{"compound": "orthorhombic ruthenium diboride", "system": "+0.75% shear strain between [001] and [100]", "method": "HISS", "computed band gap Eg [eV]": 0.00, "measured": "unstrained RuB2 (Pmmn): band gap 0 eV (a metal, no gap)"}
{"compound": "Rh2Cu3", "space_group": "I4/mmm", "system": "at 16 GPa", "method": "HISS", "remark": "doubtful: it relaxed to a cell whose proportions differ from the given one's by over 8%", "computed band gap Eg [eV]": 0.00}
{"compound": "TiPdGe", "space_group": "F-43m", "system": "-1.5% biaxial strain in the (110) plane", "method": "HSE06", "computed band gap Eg [eV]": 0.91}
{"compound": "orthorhombic potassium niobate", "system": "-2.4% biaxial strain in the (001) plane", "method": "r²SCAN", "computed band gap Eg [eV]": 2.58}
{"compound": "Mg3GeSe4", "space_group": "I-42m", "method": "TM", "computed band gap Eg [eV]": 1.12}
{"compound": "AlNbO4", "space_group": "I41md", "method": "mBJ", "computed band gap Eg [eV]": 3.24}
{"compound": "ordered Mg0.5Cd0.5O", "space_group": "I-42d", "method": "DSH", "computed band gap Eg [eV]": 3.61}
{"compound": "SrZnCdF6", "space_group": "P312", "system": "-1% biaxial strain in the (0001) plane", "method": "HSE06", "computed band gap Eg [eV]": 6.53}
{"compound": "ordered AgGaS0.5Se1.5", "space_group": "C2", "system": "+1.6% biaxial strain in the (001) plane", "method": "HSE06", "computed band gap Eg [eV]": 1.53}
{"compound": "HfTaNi4Si4", "space_group": "Cmmm", "system": "at 10 GPa", "method": "HSE06", "computed band gap Eg [eV]": 0.00}
{"compound": "Zr2TiGeO8", "space_group": "Pmmm", "method": "optPBE-vdW", "computed band gap Eg [eV]": 1.07}
{"compound": "barium hexafluorogermanate", "space_group": "R-3m", "method": "LAK", "computed band gap Eg [eV]": 7.09}